First-principles data

L21 Co2FeAl, -0.75% uniaxial strain parallel to [111] by EAM (force field) (remark: without LO-TO splitting) => highest optical phonon frequency at Γ 347 cm⁻¹
Au1 Ta2 in Fmmm, using the Ta2Pd cell parameters by DFT (PBEsol) (remark: without LO-TO splitting) => highest optical phonon frequency at Γ 201 cm⁻¹
Ag2 Ba2 F2 Se1 Te1 in P4mm, biaxially strained by +3% in the (100) plane, cell otherwise fixed by DFT (r2SCAN) (remark: without LO-TO splitting) => highest optical phonon frequency at Γ 240 cm⁻¹
Cd1 N2 Si1 in I-42d, at p = 15 GPa by DFT-LDA (remark: without LO-TO splitting) => highest optical phonon frequency at Γ 984 cm⁻¹
Ge1 Si3 in P3m1 by DFT (PBEsol) (remark: without LO-TO splitting) => highest optical phonon frequency at Γ 491 cm⁻¹; vs measured: Si0.75Ge0.25 (diamond-type random alloy, Fd-3m): highest zone-centre phonon = 502 cm⁻¹ (film, 300 K, Raman scattering)
Ba1 Ca1 P2 Zn1 in Cmc2_1 by DFT (r2SCAN) (remark: without LO-TO splitting) => highest optical phonon frequency at Γ 291 cm⁻¹
Cr1 V4 in I4/m by SevenNet-l3i5 (machine-learned potential) (remark: without LO-TO splitting) => highest optical phonon frequency at Γ 254 cm⁻¹
Al6PAs5 in C222 by DFT (PBEsol) (remark: without LO-TO splitting) => highest optical phonon frequency at Γ 414 cm⁻¹
Cu1 Fr5 O2 Po1 in P4/mmm, +1.5% [110] uniaxial strain, lateral dimensions fixed by DFT (PBEsol) (remark: without LO-TO splitting) => highest optical phonon frequency at Γ 596 cm⁻¹
Cd2 Mg1 O5 Zn2 in R3m, +2% isotropic strain within the (10-10) plane by DFT (PBEsol) (remark: without LO-TO splitting) => highest optical phonon frequency at Γ 586 cm⁻¹
β-MoGe2 in I4/mmm, +1.5% shear strain between [001] and [100] by HSE12 (remark: without LO-TO splitting) => highest optical phonon frequency at Γ 285 cm⁻¹
Sr2ZnSi in Amm2 by PET-OMAD-S (machine-learned potential) (remark: without LO-TO splitting) => highest optical phonon frequency at Γ 258 cm⁻¹